DFT results

According to DFT (PBEsol), Al3 Bi1 In1 P3 (space group P3m1, No. 156) has a bulk modulus of 66 GPa.
At the DFT (PBEsol) level, Cl1 F1 Rb1 (space group I4/mmm, No. 139) (remark: doubtful) shows a hole mass (harmonic mean over directions) of 3.456 m_e.
Experiment gives AlSb (F-43m) a band gap of 1.65 eV (300 K). At the N12-SX level, wurtzite AlSb shows a computed band gap of 1.71 eV.
According to r2SCAN meta-GGA, K2 Pb2 S3 (space group C2/m, No. 12) (remark: without LO-TO splitting) has a top optical phonon of 260 cm⁻¹.
At the HSE06 hybrid DFT level, Au1 Ca2 Co3 (space group R-3m, No. 166) shows a transverse speed of sound in a polycrystal of 1.966 km/s and an elastic Debye temperature of 247.9 K.
At the AM05 level, B1 Ca1 Cu2 Zn2 (space group P4/mmm, No. 123) shows a volume of 14.6 Å³ per atom.
According to optB88-vdW, Cs1 Ga1 Se2 (space group C2/c, No. 15) has a computed smallest direct gap of 2.406 eV.
According to DFT (PBEsol), La1 Pt2 Y1 (space group Amm2, No. 38) (ε_biax = +0.8% in the (001) plane) has a density of states within about 0.2 eV of the Fermi level of 0.648 states/eV per atom, a mean Fermi velocity of 4.880 10⁵ m/s, an energy relative to the unstrained cell of 1.270 meV/atom and a mean in-plane stress, positive in tension of 1.105 GPa.
At the r2SCAN meta-GGA level, Au2 La1 P2 Sr1 (space group P-3m1, No. 164) shows a lattice constant a of 4.296 Å, a lattice constant c of 8.579 Å, a density of 8.265 g/cm³, a mean distance to the nearest neighbour of 2.737 Å, a shortest distance from La to its first shell of neighbours of 3.207 Å and a longest distance from La to its first shell of neighbours of 3.270 Å.
According to DFT (PBEsol), Cd3 S4 Se2 Sn3 (space group P3m1, No. 156) has an elastic constant C44 of 36.70 GPa, a Poisson's ratio (Hill average) of 0.316, a longitudinal speed of sound in a polycrystal of 4.207 km/s, a transverse speed of sound in a polycrystal of 2.181 km/s and an elastic Debye temperature of 257.7 K.
At the rev-vdW-DF2 level, Cu2 S2 Se1 Sn1 Te1 Zn1 (space group Cm, No. 8) (remark: doubtful: it includes the strain energy of another functional's geometry) shows an energy of formation of -0.39 eV per atom.
According to DFT (PBEsol), La3 Li4 Lu1 O4 (space group I4mm, No. 107) has a volume of 23.0 Å³ per atom.
At the MS-PBEl level, C1 Ge1 (space group R3m, No. 160) shows a volume of 11.9 Å³ per atom.
At the DFT (PBEsol) level, TaPd2 (space group Immm) (-2.25% biaxial strain in the (100) plane, other dimensions held) shows a lowest optical phonon at the zone centre (negative if imaginary) of 134.0 cm⁻¹.
At the PET-OMat-S (machine-learned potential) level, Au2 Hf1 Rb2 S4 (space group C222, No. 21) shows an energy of formation of -0.98 eV per atom.
In experiments on unstrained PtAl2 (Fm-3m), the volume is 17.20 Å³/atom (diffraction). At the rev-vdW-DF2 level, fluorite-type PtAl2 (space group Fm-3m) (-1.2% uniaxial strain along [111]) shows a volume of 17.4 Å³ per atom.
According to HISS, Al2 As5 Ga4 Sb1 (space group C2, No. 5) (remark: doubtful: the cell and its end members may not have kept one structure) has an energy of mixing from Ga2AlSb3 and Ga2AlAs3 in the F222 structure of 14.38 meV/atom.
At the r2SCAN+SOC level, Ga2 Ir1 Ru1 Sr1 (space group I-4m2, No. 119) shows an energy of formation of -0.45 eV per atom.
At the rSCAN level, Ta4WC2N3 (space group P3m1) shows an energy of formation of -0.91 eV per atom.
At the HSE06 hybrid DFT level, In1 Lu1 Rb2 S4 (space group P2/m, No. 10) shows a computed band gap of 2.54 eV.
According to HSE06 hybrid DFT, Mn1 Si4 (space group Im-3m, No. 229) (at the lattice parameters of MnGe4) (remark: doubtful) has a lowest optical phonon at the zone centre (negative if imaginary) of -139.5 cm⁻¹.
At the PET-OMat-S (machine-learned potential) level, ordered Cd0.2Zn0.8Se0.4Te0.6 (space group R3m, No. 160) (uniaxially strained by +2% along [1-100]) shows an energy relative to the unstrained cell of 1.941 meV/atom and a uniaxial stress, positive in tension of 1.091 GPa.
As measured, unstrained Hf1 O3 Sr1 (cubic perovskite, Pm-3m) has a band gap of 6.1 eV. According to optB88-vdW, Hf1 O3 Sr1 (space group Cmcm, No. 63) (ε_biax = +1.5% in the (001) plane) has a computed band gap of 2.97 eV.
According to BEEF-vdW, Mg1 Ti1 Zn2 (space group Fm-3m, No. 225) has an energy of formation of -0.10 eV per atom.